Computed values

compound, symmetry, functional, atomic volume [Å³ per atom], lab value
CsCl-type MgPd, -, GGA-PBE, 16.2, volume 15.19 Å³/atom (diffraction)
MgO, Fm-3m, r²SCAN, 9.3, "volume 9.35 Å³/atom (300 K, diffraction)"
Zr₂Sn₂S₇, "R3̄m, no. 166", r2SCAN+rVV10, 23.0, -
AgNbSe₃, "Cmcm, no. 63", r²SCAN, 21.4, -
Ca₂₆BiS₂₇, "I4/mmm, no. 139", r²SCAN, 23.3, -
Mg₂Cu₂GaAl, "Cmcm, no. 63", r²SCAN, 15.3, -
TiCoCuSn, "F4̄3m, no. 216", r²SCAN, 14.3, -
KPb₃F₇, "R3m, no. 160", r²SCAN, 18.9, -
NaLi₂LaH₆, "Fm3̄m, no. 225", GGA-PBE, 9.8, -
LaCuIn, "P6̄2m, no. 189", r²SCAN, 23.5, -
Ca₂Ag₃TaO₆, "C2/m, no. 12", r²SCAN, 15.3, -
Y₂Ru₅B₄, "Fmmm, no. 69", r²SCAN, 13.7, -
Cd₃BeTe₄, "I4̄2m, no. 121", r²SCAN, 31.6, -
RuCO₃, "R3̄c, no. 167", r²SCAN, 9.3, -
BaSbO₂I, "Cmcm, no. 63", r2SCAN+rVV10, 24.1, -
VRe2Si2, P4/mmm, r²SCAN, 13.3, -
Ba₃Cu₂Au₂, "Immm, no. 71", GGA-PBE, 31.6, -
Th₃Ge₂, "P4/mbm, no. 127", r²SCAN, 26.6, volume 26.51 Å³/atom (diffraction)
MoAlB, "Cmcm, no. 63", GGA-PBE, 12.3, volume 11.61 Å³/atom (diffraction)
ZrIr₃B₄, "P6₃/m, no. 176", r²SCAN, 11.0, -
CsSb₄O₆Cl, "P6/mmm, no. 191", HSE06+D3, 22.4, -
Fe2TiSi, Fm-3m, r²SCAN, 11.2, -
RbKAl2Ge2, R3m, r²SCAN, 33.3, -
Na₃Y₈Ir₉, "P4/mmm, no. 123", r2SCAN+rVV10, 20.9, -
CsCo₂O₄, "I4̄, no. 82", r2SCAN+U, 19.6, -
HoPaAl₄, "P6/mmm, no. 191", r²SCAN, 20.6, -
Na₂BaSnTe₄, "I4̄2m, no. 121", r2SCAN+rVV10, 33.3, -
KIr₂Ge₂, "I4/mmm, no. 139", r²SCAN, 19.7, -
Na₂ScBr₄F, "P4/mmm, no. 123", r2SCAN+rVV10, 26.9, -
beta-hafnium, -, GGA-PBE, 22.3, Hf (P63/mmc): volume 22.38 Å³/atom (diffraction)
cesium lithium tungstate (CsLiWO₄), "C222₁, no. 20", r²SCAN, 21.0, -
Th₃Pd₄Cu₄, "Immm, no. 71", GGA-PBEsol, 18.4, -